Calculated properties

- CoCu5 [Cmmm]: AM05 net magnetization 0.21 μB/atom
- Ti2Co [I4/mmm]: r²SCAN net magnetization 0.19 μB/atom
- V3S3SeTe2 [Cm], lattice parameters set to Mo3S3SeTe2 values: HSE06+D3(BJ) net magnetization 0.33 μB/atom
- TiCuCoAl [F-43m], lattice parameters set to TiIrCoAl values: LDA net magnetization 0.00 μB/atom
- D03 Fe3Ga [Fm-3m]: GGA-PBEsol net magnetization 1.47 μB/atom
- TiZr2V [F-43m]: GGA-PBEsol net magnetization 0.39 μB/atom
- HfIrPtNi [Pmmm], lattice parameters set to TiIrPtNi values: r²SCAN net magnetization 0.15 μB/atom
- PrAuSi [P6_3mc]: GGA-PBEsol net magnetization 0.70 μB/atom
- CaMnTe2O8 [C2/m]: SCAN+rVV10 net magnetization 0.25 μB/atom
- ZnMnP [P4/nmm]: SOGGA net magnetization 0.24 μB/atom
- MnAl4 [Im-3m]: r²SCAN net magnetization 0.00 μB/atom
- CmPd2 [Fd-3m]: optPBE-vdW (remark: not the ground state) net magnetization 2.34 μB/atom
- BaEu4La [P4/mmm]: r²SCAN net magnetization 5.26 μB/atom
- MnPtO4 [I41md]: TASK net magnetization 0.00 μB/atom
- L12 PtNi3, +1.5% (001) biaxial strain: GGA-PBEsol net magnetization 0.61 μB/atom; vs measured: unstrained PtNi3 (Cu3Au type (L1_2), ordered, Pm-3m): saturation moment per atom 0.38 μB (annealed, ordered; extrapolated to 0 K)
- V2Ag3Au5 [Amm2]: r²SCAN net magnetization 0.49 μB/atom
- CoNiCu4 [P4/mmm]: r2SCAN+rVV10 net magnetization 0.29 μB/atom
- anti-ThCr2Si2-type Gd2BiO2, +1% uniaxial strain parallel to [001]: GGA-PBEsol net magnetization 2.79 μB/atom
- CrIr3 [Pm-3m], +0.75% (110) biaxial strain: GGA-PBEsol net magnetization 0.30 μB/atom
- Ta2Ti2MoP5 [P-6m2]: AM05 net magnetization 0.03 μB/atom
- CrPt2Pd [P4/mmm]: r²SCAN net magnetization 0.74 μB/atom
- MoPbO2 [C2/m]: rVV10 net magnetization 0.00 μB/atom
- VFe2ZnN [P4/mmm]: SCAN (remark: not the ground state) net magnetization 1.14 μB/atom
- MoVSe4 [P-6m2]: r2SCAN+D3(BJ) net magnetization 0.17 μB/atom
- L12 MnPt3 [Pm-3m], -1.6% (110) biaxial strain: PBEsol+SOC net magnetization 1.03 μB/atom; vs measured: unstrained MnPt3 (Cu3Au type, Pm-3m): saturation moment per atom 1.01 μB (0 K, ordered state)
- TaMnIrRh [Pmmm]: GGA-PBEsol net magnetization 0.50 μB/atom
- NbRu3Co2 [P-6m2]: LDA net magnetization 0.36 μB/atom
- RuPtCoNi5 [P4/mmm]: GGA-PBEsol net magnetization 0.48 μB/atom
- L12 Fe3Pt [Pm-3m]: TM net magnetization 2.15 μB/atom; vs measured: saturation moment per atom 2.15 μB
- TiVRhGa [F-43m]: GGA-PBEsol net magnetization 0.74 μB/atom
- Nb5Fe [P4/mmm]: TASK net magnetization 0.08 μB/atom
- Tb2B [R-3m]: HSE net magnetization 4.66 μB/atom